| compound | space group | system | experiment | functional | remark | result |
|---|---|---|---|---|---|---|
| Mo2SSe2Te | P3m1, trigonal | - | - | HSE06 hybrid DFT | - | theoretical E_g^dir 1.230 eV |
| Hf2GeSiO8 | I-4m2, tetragonal | +4.5% shear strain between [110] and [001] | - | HSE06@PBE | - | theoretical E_g^dir 6.737 eV |
| Co2PtNi2 intermetallic | R3m, rhombohedral | -1.2% biaxial strain in the (0001) plane | - | DFT (PBEsol) | - | density of states N(E) averaged over approximately E_F ± 0.2 eV 1.147 states/eV per atom; spin polarization near the Fermi level -72.06 %; maximum spin magnetic moment on a single atom 1.743 Bohr magnetons; direction-averaged in-plane stress σ_ip (positive for tension) -6.921 GPa |
| mercury zinc selenide HgZnSe2 | R3m, rhombohedral | - | - | rev-vdW-DF2 | - | volume 26.4 Å³ per atom |
| europium strontium oxide EuSrO2 | P4/mmm, tetragonal | - | - | DFT (PBE) | - | density of states N(E) averaged over approximately E_F ± 0.2 eV 0.414 states/eV per atom; ⟨v_F⟩ 1.124 10⁵ m/s; spin polarization near the Fermi level 87.82 %; maximum spin magnetic moment on a single atom 6.609 Bohr magnetons |
| BiSbS3 | Cm, monoclinic | on the lattice of BiSbSe3 | - | PBE+D3(BJ) | - | ⟨d_NN⟩ 2.567 Å; average first-shell bond length around the S site 2.733 Å |
| InAgO | Pma2 | - | - | rev-vdW-DF2 | - | longest In–X distance (X = first-shell neighbor) 2.174 Å |
| Fe3RhCo2 | Pmma | +1.6% uniaxial strain along [001], other dimensions held | - | DFT (PBE) | - | total magnetic moment per atom 2.20 μB per atom |
| Pb3C2Ge | P6_3mc, hexagonal | - | - | PET-OMat-S (machine-learned potential) | - | enthalpy of formation 1.15 eV per atom |
| scandium mercury antimonide Sc2Hg3Sb4 | P-43m, cubic | at 1 GPa | - | HSE06 hybrid DFT | - | theoretical E_g^dir 1.158 eV |
| Fe2CoNi | Pmmm | +1% biaxial strain in the (100) plane | - | EAM (force field) | - | strain energy 1.949 meV/atom; direction-averaged in-plane stress σ_ip (positive for tension) 2.709 GPa |
| Ca2Au2Pb intermetallic | P4/mbm, tetragonal | - | volume = 24.72 Å³/atom (293 K, diffraction) | DFT (PBEsol) | - | volume 24.3 Å³ per atom |
| magnesium cadmium zinc oxide Mg2CdZnO4 | P4/mmm, tetragonal | -1% biaxial strain in the (110) plane | - | HSE06@PBE | - | theoretical E_g^dir 3.921 eV |
| Zn7S2Se5 | R3m, rhombohedral | +0.75% uniaxial strain along [0001] | - | Stillinger-Weber (force field) | - | strain energy 0.348 meV/atom; stress along the uniaxial loading direction (positive for tension) 0.680 GPa |
| hafnium niobium titanium carbide Hf2NbTi3C6 | C2/m, monoclinic | -2.4% biaxial strain in the (001) plane | - | r2SCAN meta-GGA | - | density of states N(E) averaged over approximately E_F ± 0.4 eV 0.182 states/eV per atom; strain energy 26.11 meV/atom; direction-averaged in-plane stress σ_ip (positive for tension) -16.42 GPa |
| cadmium zinc sulfide CdZnS2 | P3m1, trigonal | - | - | DFT (PBEsol) | - | enthalpy of formation -0.71 eV per atom |
| Sn3Si3C4Ge2 | P3m1, trigonal | - | - | r2SCAN+rVV10 | doubtful: it includes the strain energy of another functional's geometry | enthalpy of formation 0.43 eV per atom |
| platinum nickel silicide PtNi3Si4 | R3, rhombohedral | -3% biaxial strain in the (0001) plane | - | DFT (PBE) | - | theoretical E_gap 0.00 eV |
| ZrSiO4 | F-43m, cubic | - | ZrSiO4 (I41/amd): Debye temperature = 718 K (single crystal, from elastic constants, mean sound speed from measured single-crystal elastic constants); ZrSiO4 (phase not stated): Poisson's ratio = 0.25 (298 K); ZrSiO4 (zircon, I41/amd): transverse speed of sound = 4.828 km/s (single crystal, 298 K, Hill average from single-crystal elastic constants, ultrasonic pulse); ZrSiO4 (zircon, metamict): longitudinal speed of sound = 8.308 km/s (single crystal, 298 K, metamict (radiation-damaged), Hill average from single-crystal elastic constants, ultrasonic pulse) | DFT-LDA | - | Poisson's ratio from the Hill-averaged bulk and shear moduli 0.416; longitudinal acoustic velocity (polycrystalline average) 7.861 km/s; isotropic aggregate V_S 2.975 km/s; Debye temperature Θ_D from the average sound velocity 354.1 K |
| marcasite-type FeSe2 | Pnnm, orthorhombic | +1.5% uniaxial strain along [001] | FeSe2 (Pnnm): a = 4.788, b = 5.778, c = 3.582 Å (198 K, diffraction, on the paper's own axes); unstrained FeSe2 (ferroselite, Pnnm): density = 7.134 g/cm³ (298 K, X-ray cell volume) | DFT (PBE) | doubtful | a 4.783 Å; length of lattice vector b 5.780 Å; c-axis lattice parameter 3.660 Å; volumetric mass density 7.017 g/cm^3; ⟨d_NN⟩ 2.370 Å; minimum first-shell distance around Fe 2.370 Å |
| tin nitride Sn3N4 | P6_3, hexagonal | - | - | PET-OMAD-S (machine-learned potential) | - | volume 16.6 Å³ per atom |
| o-HfO2 | Pca2_1, orthorhombic | - | HfO2 (P21/c): volume = 11.53 Å³/atom (diffraction) | PET-MAD-S 1.6 (machine-learned potential) | - | volume 11.1 Å³ per atom |
| zirconium titanium silicide ZrTiSi2 | Cmmm, orthorhombic | - | - | PET-MAD-S 1.6 (machine-learned potential) | - | isotropic shear modulus μ (Hill approximation) 40.62 GPa; isotropic Young's modulus in the Voigt–Reuss–Hill (VRH) scheme 108.9 GPa; Poisson's ratio from the Hill-averaged bulk and shear moduli 0.340; longitudinal acoustic velocity (polycrystalline average) 5.803 km/s; isotropic aggregate V_S 2.857 km/s; Debye temperature Θ_D from the average sound velocity 376.8 K |
| TiSi2O6 | C2, monoclinic | -1% biaxial strain in the (100) plane | - | r2SCAN meta-GGA | - | static ε_r 5.5 |
| InBi | P4/mmm | - | InBi (P4/nmm): volume = 29.88 Å³/atom (diffraction) | PET-OMAD-S (machine-learned potential) | - | volume 28.4 Å³ per atom |
| Al2NP | P3m1, trigonal | at 10 GPa | - | PET-OMat-S (machine-learned potential) | - | volume 14.1 Å³ per atom |
| β-cristobalite SiO2 | Fd-3m, cubic | - | volume = 15.04 Å³/atom (diffraction) | PBEsol+U | - | volume 17.1 Å³ per atom |
| manganese iron nitride MnFe3N | Pm-3m, cubic | - | - | DFT (PBEsol) | doubtful | density of states N(E) averaged over approximately E_F ± 0.2 eV 1.279 states/eV per atom |
| cerium rhodium phosphide CeRh2P2 | P4/nmm, tetragonal | - | - | DFT (PBEsol) | - | volume 15.9 Å³ per atom |
| vanadium tungsten oxide V3WO8 | P1, triclinic | - | - | DFT (PBE) | - | volume 9.9 Å³ per atom |
| lead cadmium sulfide PbCdS2 | P3m1, trigonal | - | - | HSE06@PBE | - | theoretical E_g^dir 2.546 eV |
| GeSe | F-43m | - | - | rev-vdW-DF2 | - | density of states N(E) averaged over approximately E_F ± 0.2 eV 0.200 states/eV per atom; ⟨v_F⟩ 3.632 10⁵ m/s; structural energy difference relative to the Pnma form 301.6 meV/atom |